orthorhombic Sn8AgAu in C222, #21, +0.75% isotropic strain within the (001) plane by DFT (PBE) (remark: doubtful) → electronic DOS in a window of about ±0.2 eV centered on the Fermi energy 0.461 states/eV per atom
tetragonal FeAlSr2O6 in P4/mmm, #123 by DFT (PBEsol) → electronic DOS in a window of about ±0.2 eV centered on the Fermi energy 0.260 states/eV per atom, spin polarisation near the Fermi level -22.13 %, largest atomic spin magnetic moment 2.272 μB
ScZrTaV in Pmm2, +1.5% biaxial strain in the (001) plane by DFT (r2SCAN) → electronic DOS in a window of about ±0.2 eV centered on the Fermi energy 1.028 states/eV per atom, average Fermi velocity 3.193 10⁵ m/s
monoclinic Co2CdMgO4 in Pm, #6 by DFT (PBEsol) (remark: doubtful) → electronic DOS in a window of about ±0.2 eV centered on the Fermi energy 0.334 states/eV per atom, spin polarisation near the Fermi level -92.28 %
D022 TiAl3 in I4/mmm by DFT (PBEsol) → electronic DOS in a window of about ±0.2 eV centered on the Fermi energy 0.431 states/eV per atom, average Fermi velocity 4.635 10⁵ m/s, directionally averaged bare plasma frequency 4.242 eV, unscreened plasma energy in the basal plane 4.368 eV, free-carrier plasma energy in the c direction 3.977 eV, mean ρ_0 × λ over crystal directions 14.43 10⁻¹⁶ Ω m²
tetragonal Cu2LiRbBr6 in I-4m2, #119, at a pressure of 1.5 GPa by DFT (r2SCAN) → electronic DOS in a window of about ±0.2 eV centered on the Fermi energy 0.203 states/eV per atom
rhombohedral Fe2BiTiO6 in R3, #146, at a pressure of 12 GPa by SCAN → electronic DOS in a window of about ±0.2 eV centered on the Fermi energy 0.712 states/eV per atom, spin polarisation near the Fermi level -22.60 %, largest atomic spin magnetic moment 3.830 μB
bcc elemental iron by WC → electronic DOS in a window of about ±0.2 eV centered on the Fermi energy 0.952 states/eV per atom, average Fermi velocity 4.206 10⁵ m/s, spin polarisation near the Fermi level 43.29 %, largest atomic spin magnetic moment 2.094 μB [experimental value: ordered moment 2.175 μB (α, for Fe, 300 K, spin moment)]
orthorhombic NiTi2ZrSi4 in Pmm2, #25 by DFT (LDA) → electronic DOS in a window of about ±0.2 eV centered on the Fermi energy 0.650 states/eV per atom
B2 RuAl in Pm-3m, #221, constrained to the TiRu lattice by DFT (PBE) → electronic DOS in a window of about ±0.2 eV centered on the Fermi energy 0.912 states/eV per atom, average Fermi velocity 4.942 10⁵ m/s, polycrystalline shear modulus in the Voigt-Reuss-Hill approximation 83.36 GPa, Young's modulus E in the Hill approximation 210.0 GPa, elastic modulus C11 236.3 GPa, elastic modulus C12 100.0 GPa [experimental value: unstrained RuAl (Pm-3m): shear modulus 106 GPa (polycrystal, experimental column of Table 8), Young's modulus 271 GPa (polycrystal, experimental column of Table 8)]
Ta in Im-3m by DFT (LDA) → electronic DOS in a window of about ±0.2 eV centered on the Fermi energy 1.269 states/eV per atom, average Fermi velocity 6.386 10⁵ m/s
orthorhombic VWO4 in Cmmm, #65, +1% isotropic strain within the (010) plane by LAK → electronic DOS in a window of about ±0.2 eV centered on the Fermi energy 0.289 states/eV per atom, spin polarisation near the Fermi level 73.34 %, largest atomic spin magnetic moment 1.832 μB
tetragonal Ni2BaP2 in I4/mmm, #139, -1% isotropic strain within the (001) plane by PBEsol+SOC → electronic DOS in a window of about ±0.2 eV centered on the Fermi energy 0.749 states/eV per atom
Na3N in P6/mmm by DFT (PBE) (remark: doubtful) → electronic DOS in a window of about ±0.2 eV centered on the Fermi energy 0.103 states/eV per atom
CsCl-type iron monoaluminide, ε_[001] = -1%, uniaxial by DFT (PBE) → electronic DOS in a window of about ±0.2 eV centered on the Fermi energy 1.097 states/eV per atom, average Fermi velocity 3.061 10⁵ m/s, spin polarisation near the Fermi level -77.91 %, largest atomic spin magnetic moment 0.815 μB, ΔE vs. the undeformed cell 0.610 meV atom⁻¹, uniaxial tensile stress (negative in compression) -1.564 GPa [experimental value: unstrained FeAl (Pm-3m): ordered moment 0 μB (for Fe)]
Ge3C in P63mc by DFT (PBEsol) → electronic DOS in a window of about ±0.2 eV centered on the Fermi energy 0.166 states/eV per atom